formula; symmetry; case; experiment; method; calculated smallest direct gap [eV]
chalcopyrite CdSnAs2; -; -; band gap = 0.26 eV (chalcopyrite); hybrid DFT (HSE06); 0.226
15R-ZnS; R3m; -1% biaxial strain in the (0001) plane; unstrained ZnS (β, F-43m): band gap = 3.6 eV (0 K); DFT (PBE); 2.062
SrZn2P2; No. 164; -; smallest direct gap = 1.89 eV (powder, diffuse reflectance); DFT (PBE); 0.972
corundum-type In2O3; R-3c; -; In2O3 (cubic bixbyite, Ia-3): optical gap = 3.75 eV; hybrid DFT (HSE06); 2.727